Computed values

We ran PBEsol on RhAgCu2 [P3m1] and found that its electrical resistivity at 300 K is 10 uOhm cm.
In experiments on Li (Im-3m), the resistivity is 8.47 μΩ cm (273 K). When lithium [Fm-3m] is calculated with PBEsol, the electrical resistivity at 300 K is 10 uOhm cm.
In the lab, TiAl (phase not stated) shows a resistivity of 48.5 μΩ cm (fused sample). We ran r2SCAN on titanium aluminide [P-3m1] and found that its electrical resistivity at 300 K is 41 uOhm cm.
When TiNbC2 [P4/mmm] is calculated with r2SCAN, the electrical resistivity at 300 K is 18 uOhm cm.
We ran r2SCAN on TaMo [P4/nmm] (at the lattice parameters of WMo) and found that its electrical resistivity at 300 K is 5 uOhm cm.
As measured, unstrained Pt (fcc, Fm-3m) has a resistivity of 11 μΩ cm. We ran PBEsol on face-centered cubic platinum (applied [110]–[001] shear of +3.6%) and found that its electrical resistivity at 300 K is 8 uOhm cm.
Measurements on Al (fcc, Fm-3m) find a resistivity of 2.7 μΩ cm (bulk). We ran PBEsol on hcp Al [P63/mmc] and found that its electrical resistivity at 300 K is 3 uOhm cm.
When CsCl-type HfRu is calculated with r2SCAN, the electrical resistivity at 300 K is 6 uOhm cm.
When NbMo2CN2 [P-6m2] is calculated with r2SCAN, the electrical resistivity at 300 K is 15 uOhm cm.
When TaW3 [Cmmm] is calculated with PBEsol, the electrical resistivity at 300 K is 5 uOhm cm.
Experimentally, ZrB2 (P6/mmm) has a resistivity of 9.2 μΩ cm (hexagonal). We ran PBEsol on AlB2-type zirconium diboride and found that its electrical resistivity at 300 K is 5 uOhm cm.
When TaNbW2 [P4/mmm] is calculated with PBEsol, the electrical resistivity at 300 K is 5 uOhm cm.
In experiments on unstrained Y2C (R-3m), the resistivity is 217 μΩ cm (polycrystal, 300 K). When diyttrium carbide [R-3m] (uniaxial strain ε = +1.5% along [0001]) is calculated with PBEsol, the electrical resistivity at 300 K is 46 uOhm cm.
When WNb2 [P-3m1] is calculated with PBEsol, the electrical resistivity at 300 K is 9 uOhm cm.
Measurements on ZnY (Pm-3m) find a resistivity of 30 μΩ cm (β' (ordered beta-brass type), single crystal, 298 K, approximate value). We ran r2SCAN on B2 ZnY [Pm-3m] and found that its electrical resistivity at 300 K is 41 uOhm cm.
When HfTi2NbN4 [P-6m2] (on the lattice of HfZr2NbN4) is calculated with PBEsol, the electrical resistivity at 300 K is 69 uOhm cm.
In experiments on V (bcc, Im-3m) at ambient pressure, the resistivity is 20 μΩ cm (298 K). We ran PBEsol on body-centered cubic vanadium (P = 8 GPa) (remark: doubtful) and found that its electrical resistivity at 300 K is 21 uOhm cm.
When VWC [I-4m2] is calculated with PBEsol, the electrical resistivity at 300 K is 43 uOhm cm.
Measurements on unstrained Ti2CGe (211 MAX phase, P63/mmc) find a resistivity of 30 μΩ cm (300 K). When Ti2CGe [P6_3/mmc] (at the lattice parameters of Ti2CS) is calculated with PBEsol, the electrical resistivity at 300 K is 33 uOhm cm.
When Ni3Si (Pm-3m) is measured, the resistivity is 80 μΩ cm (295 K, lower end of the range 80–90 quoted in a review's table). When L12 trinickel silicide is calculated with PBEsol (remark: doubtful), the electrical resistivity at 300 K is 36 uOhm cm.
We ran PBEsol on RuNi [P4/mmm] and found that its electrical resistivity at 300 K is 11 uOhm cm.
When CaNi2Si2 [I4/mmm] is calculated with PBEsol, the electrical resistivity at 300 K is 13 uOhm cm.
Measurements on TiC (Fm-3m) find a resistivity of 52.5 μΩ cm (cubic). When rock-salt titanium carbide is calculated with r2SCAN, the electrical resistivity at 300 K is 12 uOhm cm.
When SiOs [Pm-3m] is calculated with r2SCAN, the electrical resistivity at 300 K is 5 uOhm cm.
We ran r2SCAN on Li3In2 [R-3m] and found that its electrical resistivity at 300 K is 12 uOhm cm.
We ran PBEsol on CuRu3 [P-6m2] and found that its electrical resistivity at 300 K is 10 uOhm cm.
In experiments on Ca (Fm-3m), the resistivity is 3.4 μΩ cm. We ran r2SCAN on fcc Ca [Fm-3m] and found that its electrical resistivity at 300 K is 6 uOhm cm.
Measurements on unstrained Sn (β (white tin), tetragonal, I41/amd) find a resistivity of 11.5 μΩ cm (293 K). We ran PBEsol on beta-tin (+3% (001) biaxial strain) and found that its electrical resistivity at 300 K is 12 uOhm cm.
In experiments on Pt2Si (I4/mmm), the resistivity is 35.2 μΩ cm (film, 295 K, four-point probe). We ran PBEsol on diplatinum silicide [I4/mmm] (P = 3 GPa) and found that its electrical resistivity at 300 K is 4 uOhm cm.
In the lab, unstrained TiB2 (C32 hexagonal, P6/mmm) shows a resistivity of 9 μΩ cm. We ran PBEsol on AlB2-type TiB2 [P6/mmm] (+2% biaxial strain in the (0001) plane, other dimensions held) and found that its electrical resistivity at 300 K is 8 uOhm cm.
When fluorite-type niobium dihydride is calculated with r2SCAN, the electrical resistivity at 300 K is 13 uOhm cm.
We ran PBEsol on fluorite-type PtAl2 [Fm-3m] (at 4.5 GPa) and found that its electrical resistivity at 300 K is 6 uOhm cm.